Simulation summary

In the lab, CeKS2 (R-3m) shows an ordered moment of 0.32 μB (delafossite, rhombohedral, for Ce, 0.072 K, neutron powder diffraction).
Q: What does PBEsol+SOC give for delafossite CeKS<sub>2</sub> (remark: doubtful: the moment doesn't fit the electron count, so bands are partly filled on this k-mesh)?
A: The largest spin moment on one atom is 0.869 μB and the largest orbital moment on one atom, in size is 0.828 μB.

Q: What does r2SCAN give for Cs<sub>2</sub>S<sub>4</sub>Sn<sub>2</sub>Sr in C2/m?
A: The lattice constant a is 18.07 Å, the lattice constant b is 4.144 Å and the lattice constant c is 8.838 Å.

Task: estimate the PBEsol result for a neutral native Zn interstitial (Zn<sub>i</sub>) in STe<sub>5</sub>Zn<sub>6</sub> in Pm (24-atom supercell, referenced to the pure elements).
Answer: formation energy 2.11 eV

When HgS (F-43m) is measured, the optical gap is 0.54 eV (film, absorption edge from transmission and reflection).
Q: What does HSE06 give for Te substituting for Hg in β-HgS in F-43m (1 in 16) (remark: doubtful)?
A: The calculated widest gap near the Fermi level is 0.439 eV.

Task: estimate the PBEsol result for a slab model of the (100) surface of AlCaPt (thickness ≈ 7 Å).
Answer: lattice constant a 4.282 Å, lattice constant b 7.730 Å, mean distance to the nearest neighbour 2.619 Å and height between the outermost atoms 5.999 Å

Task: estimate the HSE12 result for In<sub>5</sub>N<sub>4</sub>P (11-20) in R3m (slab thickness = 5.4 Å).
Answer: calculated band gap 1.28 eV

Task: estimate the GW (G0W0 from r²SCAN) result for AsIn<sub>3</sub>P<sub>2</sub> in C2.
Answer: calculated smallest direct gap 0.980 eV

Task: estimate the LDA result for a slab model of the (110) surface of GaMgNi<sub>2</sub> (roughly 8 Å in thickness, outermost Ga sites occupied by In).
Answer: work function 4.11 eV

Q: What does OFR2 give for a neutral vacancy on the Hf sublattice (VHf) (site 1 of 2) in C<sub>4</sub>Hf<sub>2</sub>ScTa in P2/m (32-atom simulation cell)?
A: The density of states within about 0.4 eV of the Fermi level is 0.281 states/eV per atom.

Task: estimate the HSE06 result for the (010) surface of CdHg2Se3 in Cc (19.5 Å film).
Answer: calculated band gap 0.90 eV

Q: What does HSE06 give for Fe<sub>3</sub>Hf<sub>2</sub>Sn (10-10) in P6<sub>3</sub>/mmc (slab thickness = 4.4 Å)?
A: The calculated band gap is 0.00 eV.

Q: What does r2SCAN give for As replacing N (AsN) (next to 2 Al and 2 Ga) in Al<sub>2</sub>Ga<sub>2</sub>NP<sub>3</sub> in Pm (1 out of 4)?
A: The substitution energy is -0.28 eV.

Q: What does HSE06 give for the (10-10) surface of YNi2Ge in P63/mmc (3.5 Å film) (remark: doubtful: it includes the strain energy of another functional's geometry)?
A: The surface energy is 1.92 J/m2.

Task: estimate the r²SCAN+D3(BJ) result for a two-dimensional crystal of ordered GaTe<sub>0.5</sub>Se<sub>0.5</sub> in P3m1 (3 layers thick).
Answer: mean distance to the nearest neighbour 2.497 Å, height between the outermost atoms 21.32 Å and mean spacing of the layers 8.241 Å

Task: estimate the PBEsol result for a neutral native Mg interstitial (Mg<sub>i</sub>) in Cu<sub>2</sub>MgS<sub>2</sub>Se<sub>2</sub>Si in C2 (32-atom supercell, referenced to the pure elements).
Answer: formation energy 0.96 eV

Q: What does PBEsol give for Ag<sub>2</sub>PdSn in P-6m2?
A: The formation energy is 0.08 eV/atom.

Q: What does PET-OMat-S (machine-learned potential) give for La2AsSb in P4/mmm?
A: The volume is 32.5 Å³/atom.

Q: What does HSE12s give for the (100) surface of Ni2ZrGe2 in I4/mmm (7.6 Å film)?
A: The work function is 4.48 eV.

Q: What does r2SCAN give for a neutral vacancy on the Zr sublattice (VZr) (site 1 of 3) in Al<sub>12</sub>NbZr<sub>3</sub> in P4mm (64-atom supercell, referenced to the pure elements)?
A: The formation energy is 2.80 eV.

Q: What does rVV10 give for Ti6CN3 in P21/m?
A: The density of states within about 0.4 eV of the Fermi level is 0.493 states/eV per atom.

Task: estimate the r2SCAN result for Ru replacing vanadium (Ru<sub>V</sub>) in pyrochlore O<sub>7</sub>V<sub>2</sub>Y<sub>2</sub> (1 out of 8).
Answer: density of states within about 0.4 eV of the Fermi level 0.203 states/eV per atom, spin polarisation near the Fermi level 70.65 %, net spin moment of the cell 9.008 μB and largest spin moment on one atom 1.379 μB

Task: estimate the r2SCAN result for NbNiZr<sub>7</sub> in Fmm2.
Answer: density 6.996 g/cm³, mean distance to the nearest neighbour 2.854 Å, lattice constant a 3.277 Å, lattice constant b 14.76 Å, lattice constant c 15.51 Å and mean distance from Zr to its 12 nearest neighbours 3.151 Å

Task: estimate the r²SCAN+D3(BJ) result for In<sub>2</sub>SnSrZn in I4mm.
Answer: density of states within about 0.2 eV of the Fermi level 0.221 states/eV per atom

Task: estimate the PBEsol result for a slab model of the (010) surface of Mo<sub>2</sub>Nb<sub>3</sub>Ru (film thickness ~14 Å, {110}-oriented with respect to the parent cubic axes, Co in place of the outermost Ru).
Answer: work function 4.34 eV